DFT results

[PBEsol] Al₅PtNi₂ (I4/mmm): formation energy = -0.6 eV per atom
[MACE-MPA-0 (machine-learned potential)] BaSrZnBi₂ (Cmc2₁): formation energy = -0.7 eV per atom
[PBEsol] GePbC (I-4m2): formation energy = 0.9 eV per atom
[r2SCAN] TaNiAgAl (F-43m): formation energy = 0.1 eV per atom
[optPBE-vdW] InGa4Al2P7 (R3m) (remark: doubtful: it includes the strain energy of another functional's geometry): formation energy = -0.5 eV per atom
[r2SCAN] η-AuSn₄ (Ccce), started as Ccce: formation energy = 0.0 eV per atom; vs experimental value: AuSn4 (phase not stated): formation enthalpy = -9.25 kcal/mol (298.15 K)
[MACE-MPA-0 (machine-learned potential)] VCu6In (P4/mmm) (remark: not the ground state): formation energy = 0.1 eV per atom
[PBEsol] Zr₄VN₅ (R-3m): formation energy = -1.8 eV per atom
[r2SCAN] LaCdPTe (R-3m): formation energy = -1.0 eV per atom
[HSE06] ZnS (Cmcm) (remark: doubtful: it includes the strain energy of another functional's geometry): formation energy = -0.6 eV per atom; vs experimental value: ZnS (sphalerite, F-43m): formation enthalpy = -206 kJ/mol (298 K)
[r²SCAN+rVV10] HfSn₂S₅Se (Cm): formation energy = -0.9 eV per atom
[r²SCAN+D3(BJ)] CaTiCl₅ (C2/c): formation energy = -2.3 eV per atom
[LDA] VFeCoAg (Pmmm) (remark: doubtful): formation energy = 0.2 eV per atom
[MS2] CsYCdCl6 (P312) (remark: doubtful: it includes the strain energy of another functional's geometry): formation energy = -2.0 eV per atom
[PET-OMat-S (machine-learned potential)] PtCu₈ (I4/mmm): formation energy = -0.1 eV per atom
[LDA] Cu₂GeSe₃ (copper germanium selenide) (Cc) (remark: doubtful: it includes the strain energy of another functional's geometry): formation energy = -0.2 eV per atom; vs experimental value: formation enthalpy = -173.9 kJ/mol (powder, 298 K, EMF with a solid Cu+ electrolyte)
[SCAN] Ti₄InO₃ (P6₃/mmc) (remark: doubtful: it includes the strain energy of another functional's geometry): formation energy = -2.0 eV per atom
[HSE06] Li₂Ba₂SbBi (P-6m2): formation energy = -1.1 eV per atom
[TM] Y₆Ga₂O (Fm-3m): formation energy = -0.9 eV per atom
[PBEsol] RuPtAl (Cmcm): formation energy = -0.5 eV per atom
[HSE06] MgHf3Ir2NiIn2 (Amm2): formation energy = -0.7 eV per atom
[MACE-MPA-0 (machine-learned potential)] PbCdSn₄S₆ (P2/m): formation energy = -0.4 eV per atom
[MACE-MPA-0+D3(BJ) (machine-learned potential)] Al₂Se₃S₂ (Cm): formation energy = -0.6 eV per atom
[WC] LaY₄AlO₉ (Cm) (remark: doubtful: it includes the strain energy of another functional's geometry): formation energy = -3.7 eV per atom